Simulation summary

formula & symmetry & case & method & result & observed \\
\hline
GeSi5 & #3 & - & WC & calculated max. energy gap near EF 0.370 eV; calculated ε(lowest unoccupied) − ε(highest occupied) 0.370 eV & - \\
BiTaO4 & P-1 & Cd substituting for Bi (site 1 of 2), 1 in 4 & DD-RSH-CAM & calculated max. energy gap near EF 2.772 eV; calculated ε(lowest unoccupied) − ε(highest occupied) 1.640 eV; total spin magnetic moment of the cell 1 μ_B; largest local spin magnetic moment μ_spin 0.273 μ_B & undoped BiTaO4 (P-1): band gap = 2.77 eV (powder, UV-visible diffuse reflectance) \\
AlMgNa2F7 & #74 & Va_F^{0} (next to 1 Al and 1 Mg), 44 atoms per supercell & PBE0-1/3 & calculated max. energy gap near EF 6.574 eV; calculated ε(lowest unoccupied) − ε(highest occupied) 3.331 eV; total spin magnetic moment of the cell 1 μ_B; largest local spin magnetic moment μ_spin 0.060 μ_B & - \\
beta-As2Te3 & - & Ta_As, 1 out of 14 & r2SCAN+D3(BJ) & calculated max. energy gap near EF 0.269 eV; calculated ε(lowest unoccupied) − ε(highest occupied) 0.000 eV & undoped As2Te3 (amorphous): optical gap = 0.83 eV (300 K, liquid quenched) \\